First-principles data

1T-TiTe2 in No. 164, +1.5% uniaxial strain along [1-100]
functional: HSE06+D3(BJ)
calculated band gap: 0.00 eV
experiment: unstrained TiTe2 (P-3m1): band gap 0 eV (metallic, no gap)

Cu2GeS2Se in Imm2, -0.5% biaxial strain in the (001) plane
functional: DFT (r2SCAN)
calculated band gap: 0.00 eV

monoclinic rubidium potassium gold arsenide RbKAuAs in No. 11
functional: rev-vdW-DF2
calculated band gap: 0.97 eV

trigonal Li3YSc2S3Te3 in No. 157, -0.8% biaxial strain in the (10-10) plane
functional: hybrid DFT (HSE06)
calculated band gap: 2.00 eV

Mg3Zn3S4Se2 in P4mm
functional: GW (G0W0 from HSE06)
calculated band gap: 1.72 eV

monoclinic HfSeS in No. 10
functional: r2SCANh
calculated band gap: 1.40 eV

orthorhombic CdSnO3
functional: DD-r2SCANH
calculated band gap: 3.40 eV
experiment: band gap 3.0 eV (powder)

orthorhombic RaBe2AsP in No. 63
functional: DFT (r2SCAN)
calculated band gap: 0.67 eV